formula; symmetry; case; method; remark; result; measured
H-phase Ti₂AlC; -; -; LDA (VWN); -; electronic DOS in a window of about ±0.2 eV centered on the Fermi energy 0.354 states/eV per atom; -
rhombohedral InCu₃S₃; R-3; -; MACE-MPA-0 (machine-learned potential); without LO-TO splitting; highest phonon wavenumber at q = 0 (without LO–TO splitting) 265 1/cm; -
rhombohedral AlIn₂GaO₆; R3; -; PBE; -; "elastic stiffness c13 85.38 GPa; elastic stiffness c33 231.7 GPa; elastic stiffness c44 67.11 GPa; Poisson's ratio (Voigt–Reuss–Hill average) 0.291; speed of sound (longitudinal, polycrystalline) 6.482 km/s; vt (polycrystal) 3.516 km/s"; -
trigonal InBN₂; P3m1; -; HSE06; -; calculated band gap Eg 1.93 eV; -
rock-salt ThC; -; -; PBEsol; -; "electronic DOS in a window of about ±0.2 eV centered on the Fermi energy 0.528 states/eV per atom; mean magnitude of the group velocity on the Fermi surface 4.368 10⁵ m/s; shear modulus (VRH average) 76.14 GPa; aggregate Young's modulus Y (VRH) 193.8 GPa; elastic stiffness c11 239.1 GPa; elastic stiffness c12 93.29 GPa"; -
monoclinic Sn₃Si₄C₅Ge₂; Cm; -2.4% biaxial strain in (001), no Poisson relaxation; PBEsol; -; "average nearest-neighbor distance 2.016 angstrom; shortest C–neighbor distance in the first coordination shell 1.824 angstrom; maximum first-shell C–neighbour separation r_max 2.352 angstrom"; -
tetragonal BaAl₄; I4/mmm; (001) in-plane biaxial strain of +3%; PBE; without LO-TO splitting; highest phonon wavenumber at q = 0 (without LO–TO splitting) 305 1/cm; -
monoclinic MgHfSi₂O₇; C2; +2.4% biaxial strain in (010), no Poisson relaxation; HSE06@PBE; -; calculated band gap Eg 6.45 eV; -
orthorhombic TaMo₂; Fmmm; using the WMo₂ cell parameters; r²SCAN; -; "electronic DOS in a window of about ±0.2 eV centered on the Fermi energy 0.478 states/eV per atom; mean magnitude of the group velocity on the Fermi surface 8.017 10⁵ m/s"; -
monoclinic TaNbC₂; C2/m; ordered C2/m structure; PBE; -; electronic DOS in a window of about ±0.4 eV centered on the Fermi energy 0.333 states/eV per atom; -
tetragonal TiMoN; I4₁md; +1.6% biaxial strain in (001), no Poisson relaxation; LDA; -; electronic DOS in a window of about ±0.2 eV centered on the Fermi energy 0.942 states/eV per atom; -
trigonal Ga₂CS; P3m1; -; revPBE; doubtful: it includes the strain energy of another functional's geometry; formation energy per atom -0.03 eV atom⁻¹; -
trigonal PtNi₂Fe₃; P3m1; -; PBE; -; net magnetization 1.65 μB per atom; -
trigonal InGaAlP₃; P3m1; -; PBEsol0; -; calculated lowest direct band-gap energy E_dir 2.492 eV; -
cubic perovskite BaTiO₃; -; ε_[111] = +1%, uniaxial; r²SCAN; -; CBM effective mass 0.64 m_e; unstrained BaTiO3 (phase not stated): electron mass = 10 m_e (smallest effective mass, slightly oxygen-deficient)
orthorhombic SiSe₂; Ibam; -; PBE+D3(BJ); -; volume 27.0 Å^3/atom; volume = 28.25 Å³/atom (diffraction)